formula  symmetry  system  theory  remark  result  measured
ZnAlAsTe  R3m  -  DFT (PBEsol)  -  θ_D from the mean sound velocity 286.0 K  -
NaF  P63/mmc  -  DFT (PBEsol)  -  lowest zone-center optical phonon frequency (negative if imaginary) 141.7 cm-1; average lattice thermal conductivity at 300 K 15.07 W/m-K; lattice contribution to the thermal conductivity normal to the c axis at 300 K 11.68 W/m-K; κ_ph ∥ c at 300 K 21.84 W/m-K; directionally averaged lattice thermal conductivity at 300 K without isotope scattering 15.07 W/m-K  NaF (Fm-3m): thermal conductivity = 10.5 W/(m K) (273 K, sample pressed at 8000 atm), thermal conductivity = 21.1 W/(m K) (single crystal, 298 K); NaF (cubic, Fm-3m): thermal conductivity = 22 W/(m K) (single crystal, 250 K)
BaCa4O5  C2/m  -  hybrid DFT (HSE06)  -  calculated VBM–CBM gap 4.64 eV  -
YAlO2S  P4mm  on the lattice of BiAlO2S  MACE-MPA-0 (machine-learned potential)  without LO-TO splitting  highest-frequency Γ mode without LO–TO splitting 545 cm-1  -
Ni3In2Se2  R-3m  at 4 GPa  DFT-LDA  -  DOS within ~0.2 eV of E_F 0.527 states/eV per atom  -
GeSe2  P3_121  -  hybrid DFT (HSE06)  -  calculated E_g^dir 2.147 eV  GeSe2 (P21/c): band gap = 2.5 eV (crystalline)
Al5PSb4  R3m  at 4.5 GPa  DFT-LDA  -  volume per atom 25.3 Å^3/atom  -
ordered Hf0.5Zr0.5Pd2  F-43m  -  DFT-LDA  -  DOS within ~0.2 eV of E_F 0.965 states/eV per atom  -
CsLi2Sb  Pmmn  -  hybrid DFT (HSE06)  -  calculated E_g^dir 1.532 eV  -
ordered SrScIn0.75Ga0.25  I4mm  -1% uniaxial strain along [110]  DFT (r2SCAN)  -  volume per atom 31.3 Å^3/atom  -
ordered BaHf0.5Zr0.5O3  Fm-3m  -3% biaxial strain in the (001) plane, other dimensions held  DFT (PBEsol)  -  lowest zone-center optical phonon frequency (negative if imaginary) -129.2 cm-1  -
MoNb2TaC4  Pmmm  -  DFT-LDA  doubtful: it includes the strain energy of another functional's geometry  E_form -0.47 eV atom⁻¹  -
NaHgBiF6  P3  -  hybrid DFT (HSE06)  -  calculated E_g^dir 5.343 eV  -
Cu2AsTe  P-6m2  -  DFT (r2SCAN)  -  volume per atom 18.1 Å^3/atom  -
NbNi6Si  P-6m2  -  DFT (PBEsol)  -  intrinsic resistivity at 300 K 18.6 μΩ-cm  -
Sr2Si3Al  P-6m2  -  DFT-LDA  doubtful  DOS within ~0.2 eV of E_F 0.447 states/eV per atom  -
Rh3AsP  I2_12_12_1  -  DFT (r2SCAN)  doubtful: the cell and its end members may not have kept one structure  mixing energy relative to Rh3P2 and Rh3As2 in the P-4m2 structure 1.934 meV/atom  -
L12-ordered CoPd3  -  -  optB86b-vdW  -  magnetic moment 0.79 μB per atom  CoPd3 (phase not stated): saturation moment per atom = 0.85 μB (extrapolated to 0 K and infinite field, magnetic induction)
ordered BiTeI0.75Cl0.25  Cm  -  DFT-LDA  -  volume per atom 35.3 Å^3/atom  -
Nb2VSi2  P4/mbm  -  DFT (r2SCAN)  -  volume per atom 15.0 Å^3/atom  -
Na2PbI4  Cmmm  -  PET-OMat-S (machine-learned potential)  -  shear modulus (VRH average) 6.01 GPa; E_VRH 14.80 GPa; Voigt-Reuss-Hill Poisson ratio ν_VRH 0.231; polycrystalline longitudinal sound velocity 1.969 km s⁻¹; v_t (polycrystal) 1.164 km s⁻¹; θ_D from the mean sound velocity 111.6 K  -
AgAlSnS4  I-4  -  PET-OMat-S+D3(BJ) (machine-learned potential)  without LO-TO splitting  highest-frequency Γ mode without LO–TO splitting 443 cm-1  -
ScBiS3  R3c  -1.6% uniaxial strain along [1-100]  hybrid DFT (HSE06)  -  lowest zone-center optical phonon frequency (negative if imaginary) 46.56 cm-1  -
B19 TiAu  Pmma  +1% biaxial strain in the (001) plane  r2SCAN+SOC  -  largest on-site spin moment 0.897 μ_B; maximum absolute local orbital moment 0.004 μ_B  unstrained TiAu (orthorhombic Pmma): ordered moment = 0.15 μB (for Ti, neutron diffraction)
Sr2TiO3F2  P4/nmm  -  HISS  -  calculated VBM–CBM gap 4.79 eV  band gap = 3.36 eV (powder, 295 K, diffuse reflectance)
HfVAl  P4/nmm  on the lattice of HfVGa  DFT (PBEsol)  -  DOS within ~0.2 eV of E_F 0.892 states/eV per atom; isotropically averaged Drude plasma energy 4.287 eV; in-plane Drude plasma frequency 4.637 eV; c-axis unscreened plasma energy 3.484 eV; ⟨ρλ⟩ (orientational average) 10.14 10⁻¹⁶ Ω m²; ρλ perpendicular to the c-axis 8.476 10⁻¹⁶ Ω m²  -
ordered Ca2NCl0.5I0.5  P-6m2  -1% uniaxial strain along [11-20]  PET-OMat-S (machine-learned potential)  without LO-TO splitting  highest-frequency Γ mode without LO–TO splitting 477 cm-1  -
Ca2AuAg  P4/mmm  -  DFT (r2SCAN)  -  unit-cell parameter a 5.134 angstrom; length of lattice vector c 3.670 angstrom; ρ_calc 6.609 g/cm^3; mean nearest-neighbour distance 3.155 angstrom  -
CdHfN2  R-3m  on the lattice of MgHfN2  DFT-LDA  -  lowest zone-center optical phonon frequency (negative if imaginary) 106.5 cm-1  -
SrPb2Bi  P4/mmm  -  hybrid DFT (HSE06)  -  DOS within ~0.2 eV of E_F 0.511 states/eV per atom  -
CdHfF6  Fm-3m  -  hybrid DFT (HSE06)  -  calculated E_g^dir 8.336 eV  -
K2MgGeSe4  I-42m  +3.6% biaxial strain in the (110) plane  DFT (r2SCAN)  -  out-of-plane strain ε_⊥ for the (110) orientation -2.313 %  -